Simulation summary

[LMBJ] HfBaAs2O8 in P-3m1: hole mass (harmonic mean over directions) = 2.586 m_e
[PBEsol] LaTlTe2 in R-3m: elastic Debye temperature = 161.7 K
[PET-OMAD-S (machine-learned potential)] BiSc2LiO6 in R3, -2.25% (0001) biaxial strain, out-of-plane dimension fixed: energy relative to the unstrained cell = 11.90 meV/atom, mean in-plane stress, positive in tension = -7.554 GPa
[vdW-DF2] Mn2La3N3P2 in I4/mmm: magnetic moment = 0.34 μB per atom
[AM05] CuAlW2O8 in P-3m1: volume = 13.0 Å³ per atom
[BEEF-vdW] V4Co3CdO12 in Im-3: largest spin moment on one atom = 1.448 μB
[DD-r²SCANH] Ga4BaO7 in Pmn21, (001) in-plane biaxial strain of -1%: calculated band gap = 6.10 eV
[LDA] C4Br4S3 in P-1, pressure: 3 GPa: electron effective mass = 1.28 electron masses
[r2SCAN] Ba2SiGeTe6 in P-1, P-1 order with 100% unlike pairs: volume = 38.1 Å³ per atom
[r2SCAN] Al3Pd4La in C2/m, (0001) in-plane biaxial strain of -1%: volume = 17.5 Å³ per atom
[GAM] kesterite SnCdCu2Se4 in I-4: volume = 27.2 Å³ per atom; vs experimental value: SnCdCu2Se4 (I-42m): volume 24.26 Å³/atom (diffraction)
[HSEsol] Cr5MgS8 in F-43m: largest spin moment on one atom = 3.667 μB
[TPSS] AuNaH2S2 in Pm: calculated band gap = 1.29 eV
[LDA] Na2IrF6 in P-31m, at 15 GPa (remark: doubtful: it relaxed to a cell whose proportions differ from the given one's by over 8%): volume = 10.2 Å³ per atom
[PET-MAD-S 1.6 (machine-learned potential)] SnCd2PbS4 in Pmmm: volume = 23.0 Å³ per atom
[MACE-MPA-0 (machine-learned potential)] C3H9Br2IO in C2/c (remark: without LO-TO splitting): highest zone-center phonon = 3122 cm⁻¹